| crystal | symmetry | case | functional | remark | result | measured |
|---|---|---|---|---|---|---|
| Mg$_2$ZrSiO$_6$ | R3 | - | DFT-PBE | - | average electron effective mass 0.97 m_e | - |
| cubic calcium zirconate | Pm$\bar{3}$m | on the lattice of SrZrO3 | DFT-PBEsol | - | computed smallest valence-to-conduction band gap at the same k-point 3.562 eV | - |
| FeMn$_3$Te$_4$ | C2/m | - | MACE-MPA-0 (machine-learned potential) | - | lowest optical phonon frequency at Γ (imaginary shown as negative) 24.27 cm-1 | - |
| MnSiCO | Cm | - | revTPSS | - | net spin moment 0.00 μB per atom | - |
| Pt6AgZn | P4/mmm | -0.5% uniaxial strain along [100] | PET-OMAD-S (machine-learned potential) | - | strain energy E$_s$ 0.129 meV per atom; stress along the uniaxial loading direction (positive for tension) -0.554 GPa | - |
| In5GaN3As3 | Cm | - | PET-MAD-S 1.6 (machine-learned potential) | - | G$_H$ 38.81 GPa; Hill-averaged Young's modulus 101.3 GPa | - |
| TiWO5 | Pm | - | RPBE | - | volume per atom 13.6 Å^3/atom | - |
| ordered K$_{0.5}$Li$_{0.5}$TaO$_3$ | Pmm2 | -1.6% uniaxial strain along [010] | DFT-PBE | - | volume per atom 12.9 Å^3/atom | - |
| Ti3Cr3S | Cm | +2.4% biaxial strain in the (010) plane | DFT (LDA) | - | length of lattice vector a 4.960 Å; b 7.477 Å; c 5.114 Å; crystal density 5.815 g/cm3; mean nearest-neighbor separation 2.299 Å; shortest Ti–neighbor distance in the first coordination shell 2.385 Å | - |
| B20 cobalt monogermanide | - | at 20 GPa | RPBE | - | lowest optical phonon frequency at Γ (imaginary shown as negative) 155.5 cm-1 | - |
| Na$_2$NiO$_2$ | Immm | - | PET-MAD-S 1.6 (machine-learned potential) | - | volume per atom 12.2 Å^3/atom | Na2NiO2 (Cmc21): volume = 11.84 Å³/atom (diffraction) |
| nickel digermanide (NiGe$_2$) | Cmce | +2% biaxial strain in the (001) plane | DFT-PBEsol | - | volume per atom 15.1 Å^3/atom | - |
| Ta6CN2 | P312 | +2.4% uniaxial strain along [0001], other dimensions held | DFT (LDA) | - | mean nearest-neighbor separation 2.158 Å; shortest Ta–neighbor distance in the first coordination shell 2.157 Å; largest Ta–ligand distance in the first coordination shell 2.165 Å | - |
| ordered Cd$_{0.5}$Zn$_{0.5}$Te | P3m1 | -0.5% biaxial strain in the (0001) plane | r2SCAN0 | - | computed bandgap energy 2.49 eV | - |
| TiMo$_2$Ni$_9$ | R3m | -1% uniaxial strain along [0001] | DFT-PBEsol | - | length of lattice vector a 5.029 Å; c 18.68 Å; crystal density 9.349 g/cm3; mean nearest-neighbor separation 2.488 Å; shortest Ni–neighbor distance in the first coordination shell 2.456 Å; largest Ni–ligand distance in the first coordination shell 2.612 Å | - |
| ordered ScAl$_{0.5}$Ga$_{0.5}$O$_3$ | Cm | +2.4% biaxial strain in the (010) plane, other dimensions held | rSCAN | - | average electron effective mass 0.56 m_e | - |
| La2AsF2Cl | P4mm | - | PET-MAD-S 1.6 (machine-learned potential) | - | G$_H$ 30.54 GPa; Hill-averaged Young's modulus 80.74 GPa; elastic stiffness constant C$_{11}$ 119.8 GPa; elastic stiffness constant C$_{12}$ 45.17 GPa; elastic stiffness constant C$_{13}$ 60.11 GPa; elastic stiffness constant C$_{33}$ 109.0 GPa | - |
| Pt$_3$Mg$_3$SnSb | Pmm2 | - | SevenNet-l3i5 (machine-learned potential) | doubtful: it relaxed to a cell whose proportions differ from the given one's by over 8%; without LO-TO splitting | highest-frequency Γ mode without LO–TO splitting 305 cm-1 | - |
| ordered Ge$_{0.625}$Sn$_{0.375}$ | P3m1 | -3% biaxial strain in the (11-20) plane | PBE+D3 | - | average DOS within approximately ±0.2 eV of the Fermi level 0.089 states/eV per atom; strain energy E$_s$ 17.70 meV per atom; average in-plane stress (σ$_{xx}$ + σ$_{yy}$)/2 (tensile > 0) -3.382 GPa | - |
| protactinium (Pa) | I4/mmm | - | r2SCAN+SOC | - | average DOS within approximately ±0.2 eV of the Fermi level 2.114 states/eV per atom; average electron speed at the Fermi level 4.767 10⁵ m/s | - |
| lithium thiophosphate (Li$_3$PS$_4$) | I$\bar{4}$2m | - | PET-OMAD-S (machine-learned potential) | without LO-TO splitting | highest-frequency Γ mode without LO–TO splitting 531 cm-1 | - |
| BaGaGeH | P3m1 | - | DFT-PBE | - | computed bandgap energy 0.00 eV | - |
| NaSn$_5$ | P$\bar{4}$2$_1$m | - | LDA (VWN) | - | average DOS within approximately ±0.4 eV of the Fermi level 0.255 states/eV per atom | - |
| CuInSn | Cm | - | DFT (LDA) | - | average DOS within approximately ±0.2 eV of the Fermi level 0.324 states/eV per atom; average electron speed at the Fermi level 11.35 10⁵ m/s | - |